DFT results

We ran r2SCAN on a C(Si) center (site 1 of 4) in silicon dioxide [C2, monoclinic] (doped with 12.5% carbon) and found that its calculated largest eigenvalue gap in the neighborhood of the Fermi level is 6.677 eV and its calculated HOMO-LUMO gap is 6.677 eV. When undoped SiO2 (phase not stated) is measured, the band gap is 9.0 eV (300 K).
When a Pt(Cu) center in MgCu2SiS4 [Pmn2_1, orthorhombic] (doped with 6.25% platinum) is calculated with RS-DDH, the calculated largest eigenvalue gap in the neighborhood of the Fermi level is 1.717 eV, the calculated HOMO-LUMO gap is 1.357 eV, the total spin magnetic moment of the cell is 1 μ_B and the maximum local spin moment is 0.380 μ_B. Experimentally, undoped MgCu2SiS4 (orthorhombic, Pmn21) has a band gap of 3.2 eV.
When In5P4As [I-4, tetragonal] is calculated with B3LYP, the calculated largest eigenvalue gap in the neighborhood of the Fermi level is 1.558 eV and the calculated HOMO-LUMO gap is 1.558 eV.
When a V(Na)^0 center in NaAuS2O8 [P2_1/c, monoclinic] (48 atoms per supercell) is calculated with HSE06, the calculated largest eigenvalue gap in the neighborhood of the Fermi level is 3.193 eV, the calculated HOMO-LUMO gap is 0.000 eV, the total spin magnetic moment of the cell is 1 μ_B and the maximum local spin moment is 0.069 μ_B.
We ran LC-ωPBE on Ti6Al2O [Fm-3m] and found that its calculated largest eigenvalue gap in the neighborhood of the Fermi level is 3.691 eV and its calculated HOMO-LUMO gap is 3.691 eV.
We ran HSE06 on a V(F)^0 center (site 4 of 4) in InNH5OF4 [P-1, triclinic] (24 atoms per supercell) and found that its calculated largest eigenvalue gap in the neighborhood of the Fermi level is 4.116 eV, its calculated HOMO-LUMO gap is 1.178 eV, its total spin magnetic moment of the cell is 1 μ_B and its maximum local spin moment is 0.421 μ_B.
We ran HSE06 on a Bi(La)^0 center in LaBiO3 [R-3, rhombohedral] (30 atoms per supercell) and found that its calculated largest eigenvalue gap in the neighborhood of the Fermi level is 3.696 eV and its calculated HOMO-LUMO gap is 3.696 eV.
When S substituting for N (6-fold site) in Ba2VN3 [Cmcm] (1 in 18) is calculated with HSE06, the calculated largest eigenvalue gap in the neighborhood of the Fermi level is 0.958 eV, the calculated HOMO-LUMO gap is 0.404 eV, the total spin magnetic moment of the cell is 1 μ_B and the maximum local spin moment is 0.284 μ_B.
When an Al(Sc) center in delafossite ScCuO2 [R-3m, rhombohedral] (1 out of 7) is calculated with WC, the calculated largest eigenvalue gap in the neighborhood of the Fermi level is 2.206 eV and the calculated HOMO-LUMO gap is 2.206 eV. Experiment gives undoped ScCuO2 (3-layer polytype, R-3m) an optical gap of 3.88 eV (powder, UV-vis absorption spectra).
We ran PBEsol on As substituting for Zn in LiNbO3-type ZnGeO3 [R3c] (1 in 8) and found that its calculated largest eigenvalue gap in the neighborhood of the Fermi level is 1.046 eV and its calculated HOMO-LUMO gap is 0.000 eV.
When a V(Li)^0 center in KNaLi2S2 [P4mm, tetragonal] (24 atoms per supercell) is calculated with HISS, the calculated largest eigenvalue gap in the neighborhood of the Fermi level is 3.443 eV, the calculated HOMO-LUMO gap is 0.412 eV, the total spin magnetic moment of the cell is 1 μ_B and the maximum local spin moment is 0.337 μ_B.
We ran HSE06 on InBiO4 [P2/c] and found that its calculated largest eigenvalue gap in the neighborhood of the Fermi level is 1.291 eV and its calculated HOMO-LUMO gap is 1.291 eV.
When a S(i)^0 center in Ga2STe2 [Imm2, orthorhombic] (35 atoms per supercell) is calculated with r2SCAN+SOC, the calculated largest eigenvalue gap in the neighborhood of the Fermi level is 1.564 eV and the calculated HOMO-LUMO gap is 1.564 eV.
When lutetium titanate [C2/m, monoclinic] is calculated with HSE06, the calculated largest eigenvalue gap in the neighborhood of the Fermi level is 5.615 eV and the calculated HOMO-LUMO gap is 5.615 eV.
We ran HSE06 on a Se(Sb) center (site 1 of 3) in Al6P2AsSb3 [P3m1, trigonal] (1 out of 12) and found that its calculated largest eigenvalue gap in the neighborhood of the Fermi level is 0.783 eV and its calculated HOMO-LUMO gap is 0.000 eV.
When N substituting for Se in a sheet of SbSeCl (1 in 10) is calculated with HISS, the calculated largest eigenvalue gap in the neighborhood of the Fermi level is 1.785 eV and the maximum local spin moment is 0.089 μ_B.